ordered Cd<sub>0.5</sub>Mg<sub>0.5</sub>WO<sub>4</sub> in No. 3 by PBE (remark: doubtful) => mean electron effective mass 2.38 m_e
PbGaSnH in P3m1 by PW91 => mean Fermi velocity 5.660 10⁵ m/s
Pb<sub>2</sub>TiRuO<sub>6</sub> in No. 123 by LDA (VWN) => net magnetic moment 0.0 μB/atom
ScPb<sub>2</sub>NbO<sub>6</sub> in No. 38, -1.5% (001) biaxial strain, out-of-plane dimension fixed by HSEsol => theoretical band gap 3.7 eV; vs observed: unstrained ScPb2NbO6 (alloy, Pm-3m): band gap 3.2 eV (optical absorption edge)
manganese phosphorus trisulfide in No. 12, uniaxially strained by -1.5% along [010] by LDA => theoretical band gap 1.0 eV; vs observed: unstrained MnPS3 (layered MPS3 structure, C2/m): band gap 2.94 eV (5 K, optical)
YAl<sub>2</sub>Si<sub>2</sub> in No. 164 by PBEsol => volume 20 Å³/atom; vs observed: volume 20.06 Å³/atom (diffraction)
Fe4Co in R-3m, -1.2% biaxial strain in the (0001) plane by PBEsol (remark: doubtful) => volume 10 Å³/atom
Fe<sub>2</sub>Pt<sub>3</sub>Co<sub>3</sub> in No. 99 by SevenNet-l3i5 (machine-learned potential) => lowest optical phonon at the zone centre (negative if imaginary) 77.39 cm⁻¹
ordered WGe<sub>0.5</sub>Si<sub>1.5</sub> in No. 38, uniaxially strained by -2% along [100] by PBE => longest distance from W to its first shell of neighbours 2.743 Å, mean transverse strain 0.311 %
pyrophanite (MnTiO3) in R-3, +2% uniaxial strain along [0001] by rigid-ion Morse (force field) => volume 11 Å³/atom; vs observed: unstrained MnTiO3 (R-3): volume 10.89 Å³/atom (diffraction)
FePtNi in P3m1 by SCAN (remark: doubtful: it includes the strain energy of another functional's geometry) => formation energy -0.2 eV/atom
LaH<sub>2</sub>F in No. 191, uniaxially strained by -1% along [11-20] by r2SCAN (remark: without LO-TO splitting) => highest zone-center phonon frequency 1154 cm-1
ordered MoSe<sub>0.5</sub>Te<sub>1.5</sub>, sheet, uniaxial ΔL/L<sub>0</sub> = +0.5% along the in-plane direction orthogonal to a shortest lattice vector by r2SCAN (remark: doubtful) => ionization energy 4.9 eV
MgO in Fm-3m by GLLB-SC => mean electron effective mass 0.41 m_e
MnPtGa in No. 194, uniaxially strained by +0.5% along [1-100] by PBEsol => mean transverse strain -0.185 %
ordered Cd<sub>0.5</sub>Zn<sub>0.5</sub>Ge<sub>2</sub>O<sub>5</sub> in No. 38, (001) biaxial strain, ε = -2.4% by PBEsol => theoretical smallest direct gap 1.472 eV
CdSnO3 in R32, +2% biaxial strain in the (11-20) plane by PBE (remark: doubtful: the gap is so narrow that the bands may be inverted) => hole mass (harmonic mean over directions) 1.465 m_e
karrooite (magnesium dititanate) in No. 63, (001) biaxial strain, ε = +2% by PBE => volume 12 Å³/atom; vs observed: unstrained MgTi2O5 (Cmcm): volume 11.37 Å³/atom (diffraction)
RuAl2 in Fddd, +1% uniaxial strain along [100] by PET-MAD-S 1.6 (machine-learned potential) (remark: without LO-TO splitting) => highest zone-center phonon frequency 461 cm-1
α-tantalum by PBEsol => bulk modulus 205 GPa; vs observed: bulk modulus 200 GPa (300 K)
Si<sub>2</sub>GeN<sub>4</sub> in No. 11 by PBEsol => hole mass (harmonic mean over directions) 1.127 m_e
WVO<sub>4</sub> in No. 65, uniaxially strained by +1.2% along [100] by PBE => density of states within about 0.2 eV of the Fermi level 0.438 states/eV per atom, spin polarisation near the Fermi level 55.03 %, largest spin moment on one atom 1.668 μB, energy relative to the unstrained cell 2.295 meV/atom, uniaxial stress, positive in tension 5.960 GPa
HfZr<sub>3</sub>C<sub>3</sub>N in No. 160 by AM05 => density of states within about 0.2 eV of the Fermi level 0.168 states/eV per atom
ordered Ge<sub>0.75</sub>Si<sub>0.25</sub> in No. 160 by PBE => theoretical band gap 0.2 eV